{"formula": "rhombohedral RuFeBa3O8", "sg": "R3m", "xc": "GGA-PBEsol", "formation energy [eV/atom]": -1.98}
{"formula": "orthogersdorffite (nickel sulfarsenide)", "xc": "DFT-LDA", "remark": "doubtful: it includes the strain energy of another functional's geometry", "formation energy [eV/atom]": -0.45}
{"formula": "Ti5Te", "sg": "Cmmm", "xc": "r²SCAN", "formation energy [eV/atom]": -0.22}
{"formula": "Pd9Sn2Pb", "sg": "P-3m1", "xc": "MACE-MPA-0 (machine-learned potential)", "formation energy [eV/atom]": -0.44}
{"formula": "tetragonal CuFeHf2", "sg": "P4/mmm", "xc": "PET-OMat-S (machine-learned potential)", "formation energy [eV/atom]": -0.22}
{"formula": "rhombohedral ZnCuPt2Sc4", "sg": "R-3m", "xc": "r²SCAN", "formation energy [eV/atom]": -0.88}
{"formula": "Cd3SSe2", "sg": "Cc", "xc": "r2SCAN+D3(BJ)-ATM+SOC", "formation energy [eV/atom]": -0.77}
{"formula": "rhombohedral In3GaMg2O8", "sg": "R3m", "xc": "DFT-LDA", "remark": "doubtful: it includes the strain energy of another functional's geometry", "formation energy [eV/atom]": -2.21}
{"formula": "monoclinic Cu2PtTi", "sg": "P21/m", "xc": "GGA-PBEsol", "formation energy [eV/atom]": -0.45}
{"formula": "HfTi2Pt2NiAl3", "sg": "Amm2", "xc": "r²SCAN", "formation energy [eV/atom]": -0.89}
{"formula": "monoclinic Sc6Ge2PTe3", "sg": "C2/m", "xc": "BEEF-vdW", "remark": "doubtful: it includes the strain energy of another functional's geometry", "formation energy [eV/atom]": -1.12}
{"formula": "trigonal Zr5Te6", "sg": "P-3m1", "xc": "r2SCAN+D3(BJ)-ATM", "formation energy [eV/atom]": -1.07}
{"formula": "orthorhombic InMn3Ti5", "sg": "Imm2", "xc": "vdW-DF-cx", "remark": "doubtful: it includes the strain energy of another functional's geometry", "formation energy [eV/atom]": -0.16}
{"formula": "HfWO4", "sg": "I41md", "xc": "MS-PBEl", "remark": "doubtful: it includes the strain energy of another functional's geometry", "formation energy [eV/atom]": -2.42}
{"formula": "monoclinic InPd", "sg": "C2/m", "experiment": "InPd (Pm-3m): formation enthalpy = -122.8 kJ/mol (powder, 320 K, liquid-tin solution calorimetry)", "xc": "HSE", "remark": "doubtful: it includes the strain energy of another functional's geometry", "formation energy [eV/atom]": -0.69}
{"formula": "monoclinic niobium diphosphide (NbP2)", "sg": "C2/m", "xc": "vdW-DF3-opt2", "remark": "doubtful: it includes the strain energy of another functional's geometry", "formation energy [eV/atom]": -0.76}
{"formula": "monoclinic ordered Pt3Si0.75Ge0.25", "sg": "Cm", "xc": "PET-OMat-S (machine-learned potential)", "formation energy [eV/atom]": -0.46}
{"formula": "orthorhombic Ga6In2AsPSb6", "sg": "Imm2", "xc": "DFT-LDA", "remark": "doubtful: it includes the strain energy of another functional's geometry", "formation energy [eV/atom]": -0.14}
{"formula": "Hg2As3Br", "sg": "C2/c", "xc": "MACE-MPA-0 (machine-learned potential)", "formation energy [eV/atom]": -0.17}
{"formula": "monoclinic AuNaSe2", "sg": "P21/c", "xc": "GGA-PBEsol", "formation energy [eV/atom]": -0.49}
{"formula": "monoclinic WSb2S", "sg": "C2/m", "xc": "r²SCAN", "formation energy [eV/atom]": -0.29}
{"formula": "Ti2W5", "sg": "R-3m", "xc": "GGA-PBEsol", "formation energy [eV/atom]": -0.09}
{"formula": "tetragonal CrScO4", "sg": "I41/amd", "xc": "DFT-LDA", "remark": "doubtful: it includes the strain energy of another functional's geometry", "formation energy [eV/atom]": -2.80}
{"formula": "orthorhombic RhLaSi2", "sg": "Cmcm", "xc": "GGA-PBEsol", "formation energy [eV/atom]": -0.99}